DFT results

Formula	Space group	Case	Theory	Result	experimental value
berndtite (S2Sn)	P-3m1, trigonal	under biaxial strain of -3.6% in the (0001) plane	r²SCAN+D3(BJ)	atomic volume 22 Å3/atom	-
RhSi3Tb	I4mm, tetragonal	under biaxial strain of -1.5% in the (001) plane	PBE	atomic volume 17 Å3/atom	-
N6Sc5Y	C2/m, monoclinic	-	PBEsol	atomic volume 12 Å3/atom	-
AlB2-type YB2	P6/mmm	-2% biaxial strain in the (0001) plane	PBE	a-axis length 3.230 Å; lattice parameter c 3.893 Å; ρ_calc 5.218 g cm⁻³; average nearest-neighbor distance 2.142 Å; shortest B nearest-neighbour distance 1.865 Å; largest B–ligand distance in the first coordination shell 1.865 Å	unstrained YB2 (AlB2 type, P6/mmm): density = 5.07 g/cm³ (calculated from lattice constants, X-ray density); unstrained YB2 (P6/mmm): a = 3.304, c = 3.843 Å (polycrystal, X-ray diffraction)
SnSiO4	P-421m	-	PBEsol	arithmetic mean of the Voigt and Reuss shear moduli 128.9 GPa; E_Hill 325.5 GPa; elastic stiffness constant C11 297.4 GPa; elastic stiffness constant C12 166.8 GPa; elastic stiffness constant C13 160.6 GPa	-
BrClInK	P4mm, tetragonal	with the lattice vectors of TlInClBr	HSE06@PBE	calculated minimum direct band gap 3.636 eV	-
ordered Ge0.5Si0.5O2	Cmmm, orthorhombic	under biaxial strain of +0.75% in the (001) plane	PBE	atomic volume 9 Å3/atom	-
ZrW2	Fd-3m	+0.75% biaxial strain in the (001) plane	PET-MAD-S 1.6 (machine-learned potential)	atomic volume 19 Å3/atom	unstrained ZrW2 (Fd-3m): volume = 18.36 Å³/atom (diffraction)
GdNaSSe	R3m, rhombohedral	-	PBE	maximum atom-resolved spin moment 6.929 Bohr magnetons	-
ordered InP0.25As0.75	Pmm2, orthorhombic	-	PET-MAD-S 1.6 (machine-learned potential)	atomic volume 28 Å3/atom	-
Mg4O7Zn3	Cm, monoclinic	+3% axial strain along [001] at fixed cross-section	LDA	calculated band-gap energy 2.4 eV	-
InO6Sc3	Pm, monoclinic	under 8 GPa	GLLB-SC	electron effective mass m* 0.59 m_e	-